DFT results

| Crystal | Symmetry | System | Method | Remark | Result | lab value |
|---|---|---|---|---|---|---|
| tetragonal Sr₂MgAg | P4/mmm | (110) surface plane, slab thickness = 8.3 Å | HSE06 | - | calculated band gap 0.00 eV | - |
| β-beryllium nitride | - | (101̄0) surface plane, slab thickness = 9.8 Å | PBEsol | - | electron affinity 2.22 eV | - |
| orthorhombic MgScZr₂ | Pmm2 | - | TM | doubtful: it includes the strain energy of another functional's geometry | heat of formation 0.03 eV per atom | - |
| cubic Sr₄AgAu₃Bi₄ | P4̄3m | - | PBEsol | - | heat of formation -0.68 eV per atom | - |
| ScAuSnS2Se | Cmcm | (010) surface, 14.0 Å film | r2SCAN | - | calculated band gap 1.17 eV | - |
| tetragonal Zr₂Si (dizirconium silicide) | I4/mcm | Re_Si, 12.5% Re-doped | r²SCAN+SOC | - | mean density of states in a window of roughly ±0.4 eV centred on EF 0.714 states/eV per atom | - |
| rhombohedral CaSrCd₂ | R3m | - | r²SCAN+SOC | - | calculated band gap 0.00 eV | - |
| wolframite-type magnesium molybdate | - | Fe_Mo, site fraction 1/4 | HSE06 | - | calculated largest energy gap near the Fermi level 1.785 eV; calculated gap between the highest occupied and lowest unoccupied levels 0.639 eV; total spin moment ms of the cell 2 μB; largest atomic spin magnetic moment 2.501 μB | undoped MgMoO4 (C2/m): band gap 4.97 eV (single crystal, optical absorption edge) |
| rhombohedral SrCu₃ | R3̄m | (112̄0) surface plane, slab thickness = 6.2 Å | rev-vdW-DF2 | doubtful: it includes the strain energy of another functional's geometry | surface energy σ 1.06 J m⁻² | - |
| tetragonal Th₂NSbO | I4̄m2 | - | LDA | doubtful: it includes the strain energy of another functional's geometry | heat of formation -2.46 eV per atom | - |
| ZrTi3O8 | P-4m2 | neutral Ti interstitial, 48-atom cell | DSH | doubtful: the moment doesn't fit the electron count, so bands are partly filled on this k-mesh | calculated largest energy gap near the Fermi level 1.868 eV; calculated gap between the highest occupied and lowest unoccupied levels 0.000 eV; total spin moment ms of the cell 1 μB; largest atomic spin magnetic moment 0.692 μB | - |
| Föppl-structure lithium peroxide | - | - | LDA | - | calculated largest energy gap near the Fermi level 2.062 eV; calculated gap between the highest occupied and lowest unoccupied levels 2.062 eV | optical gap 3.0 eV (powder, 295 K, UV/Vis diffuse reflectance) |
| triclinic CdZn₃Te₄ | P1 | neutral Zn_Cd, 32 atoms per supercell, pure elements as reference | r²SCAN+SOC | doubtful: it includes the strain energy of another functional's geometry | E_form -0.05 eV | - |
| HfCoIn5 | P4/mmm | Cd substituting for In (12-fold site), 1 in 20 | HSE06 | - | mean density of states in a window of roughly ±0.4 eV centred on EF 0.333 states/eV per atom | - |
| tetragonal TiWMo₂Si₈ | P4/mmm | Ag_Mo, site fraction 1/8 | r²SCAN+rVV10 | - | mean density of states in a window of roughly ±0.4 eV centred on EF 0.237 states/eV per atom | - |
| HfTi5AlC3 | R3m | Zr substituting for Hf, 1 in 4 | PET-OMat-S (machine-learned potential) | - | ΔE_sub -0.01 eV | - |
| rubidium hexaiodopalladate(IV) | No. 87 | neutral antisite I on the Pd sublattice, 36-atom supercell, elemental reference states | MACE-MPA-0 (machine-learned potential) | - | E_form 1.46 eV | - |
| tetragonal AuCu₂Zn | P4/mmm | Li_Zn, site fraction 1/8 | PET-OMAD-S (machine-learned potential) | - | ΔE_sub -0.26 eV | - |
| cubic SrSiO₃ (strontium metasilicate) | Pm3̄m | Nb_Si, 7.14% Nb-doped | HSE06 | - | calculated largest energy gap near the Fermi level 2.796 eV; calculated gap between the highest occupied and lowest unoccupied levels 1.799 eV; total spin moment ms of the cell 1 μB; largest atomic spin magnetic moment 0.740 μB | - |
| tetragonal La₆SnSb | P4/mmm | neutral v_Sb, 32 atoms per supercell, pure elements as reference | r²SCAN+SOC | doubtful: it includes the strain energy of another functional's geometry | E_form 4.37 eV | - |
| MnPt3O8 | - | Cr substituting for Pt in a sheet, 1 in 9 | r2SCAN | - | cell length a 6.072 angstrom; vertical distance between the top and bottom atoms 1.960 angstrom; average nearest-neighbor distance at the 6-coordinate dopant site 1.948 angstrom; areal strain based on area per atom -1.181 % | - |
| hexagonal HfNiGa | P6̄2m | - | r2SCAN | - | cell length a 6.819 angstrom; c-axis lattice parameter 3.388 angstrom | - |
| CsZnInP2 | C2/m | (010) surface, 4.2 Å film | r2SCAN | - | E_vac − E_VBM 4.03 eV | - |
| YbFe2Ge2 | I4/mmm | (100) surface, 7.7 Å film | HISS | doubtful: it includes the strain energy of another functional's geometry | surface energy σ 1.07 J m⁻² | - |
| monoclinic Hf₅AlSn₂ | C2/c | neutral v_Al, calculated in a cell of 32 atoms | r2SCAN | - | mean outward NN displacement Δr around the defect -0.032 angstrom; maximum displacement of a host atom from its unrelaxed position 0.072 angstrom | - |
| cubic ScNi₄Ga | F4̄3m | neutral v_Ni, calculated in a cell of 24 atoms | LDA | - | mean density of states in a window of roughly ±0.4 eV centred on EF 0.794 states/eV per atom | - |
| monoclinic Pt₃TeS₂Se₃ | Cm | - | r²SCAN+D3(BJ) | - | mean density of states in a window of roughly ±0.4 eV centred on EF 0.196 states/eV per atom | - |
| hcp Au | P63/mmc | (11-20) surface, 8.6 Å film | HSE06 | - | calculated band gap 0.00 eV | bulk Au (phase not stated): band gap 0 eV (a metal, no gap) |
| tetragonal Ti₃Fe₂Pd | P4/mmm | (110) surface plane, slab thickness = 6.1 Å | PBEsol | - | surface energy σ 2.37 J m⁻² | - |
| Mg3BeC2 | Pn-3m | - | HSE06 | - | mass density 2.508 g cm⁻³; average nearest-neighbour interatomic distance 2.250 angstrom; cell length a 5.196 angstrom; average distance between Mg and its 4 nearest neighbours 2.250 angstrom; average distance between Be and its 4 nearest neighbours 2.250 angstrom | - |
| monoclinic LuVO₄ (lutetium orthovanadate) | C2/c | Ru_Lu, site fraction 1/4 | r2SCAN | - | ΔE_sub 9.69 eV | - |
| monoclinic La₃Rh₂Pt₇ | C2/m | neutral Rhᵢ, 36 atoms per supercell, pure elements as reference | r2SCAN | - | E_form 1.70 eV | - |